Computed values

Q: What does HSE06 give for AlInSr2O5 (Cmc2_1)?
A: The calculated band gap is 4.43 eV.

Q: What does HSE06 give for Mn3RbO8 (C2/m)?
A: The calculated band gap is 0.87 eV.

Q: What does HSE06 give for AlS (C2/m)?
A: The calculated band gap is 2.53 eV.

Task: estimate the HSE06 result for BiSr3O6 (R-3).
Answer: calculated band gap 0.34 eV

Q: What does HSE06 give for InAg2Cl5 (Cm)?
A: The calculated band gap is 2.87 eV.

Q: What does r²SCAN+rVV10 give for Zn2Ba2As3 (C2/m)?
A: The calculated band gap is 0.24 eV.

Task: estimate the r²SCAN+rVV10 result for RbCeMgTe3 (Cmcm).
Answer: calculated band gap 1.07 eV

Task: estimate the r²SCAN+rVV10 result for Na3PtSb2 (Immm).
Answer: calculated band gap 0.00 eV

Q: What does HSE06 give for CaTi2O4-type Cr2MgO4?
A: The calculated band gap is 4.42 eV.
When Cr2MgO4 (Fd-3m) is measured, the band gap is 3.47 eV (nanostructure, UV-vis absorbance).

Q: What does HSE06 give for Ge5Te6 (C2/m)?
A: The calculated band gap is 0.00 eV.

Q: What does HSE06 give for Ru2As3P (Pm)?
A: The calculated band gap is 0.84 eV.

Q: What does HSE06 give for AlMg30CuO32 (P4/mmm)?
A: The calculated band gap is 3.54 eV.